Compound & Space group & System & lab value & Method & Result \\
\hline
RuMn & Pm-3m & - & - & DFT-PBE & net magnetization 1.54 μB/atom \\
chalcopyrite AgGaS$_2$ & - & initial space group I-42d & volume 21.15 Å³/atom (diffraction) & PBE+D3 & volume 21.4 Å^3/atom \\
KCs$_3$BrICl$_2$ & P4/mmm & sheared by +4.5% between the [001] and [100] axes & - & DFT (LDA) & calculated lowest direct bandgap 3.906 eV \\
CoCu & P6$_3$/mmc & +1.6% strain applied along the [1-100] axis & - & MEAM (force field) & volume 11.7 Å^3/atom \\
Pb2MgS2Se & P3m1 & - & - & DFT-PBE & m$_h$* (harmonic average over directions) 0.226 m_0 \\
ZrGeO$_4$ & P4/nbm & - & ZrGeO4 (I41/a): bulk modulus 238 GPa (high-pressure angle-dispersive powder X-ray diffraction) & SevenNet-0 (machine-learned potential) & bulk modulus B 223 GPa \\
Cd$_2$Hg$_2$Se$_3$Te & Pm & sheared by +2.25% between the [100] and [001] axes & - & DFT-PBEsol & mean NN distance 2.666 Å; shortest center-to-vertex distance in the Se coordination polyhedron 2.634 Å; d$_{max}$ from Se to its first coordination shell 2.666 Å \\
BeTe & F-43m & - & electronic permittivity 6.9, refractive index 2.65 (at 589 nm) & DFT-PBE & average ε$_∞$ 7.482; mean long-wavelength refractive index 2.735; optical anisotropy Δn (n$_e$ − n$_o$) 0.000 \\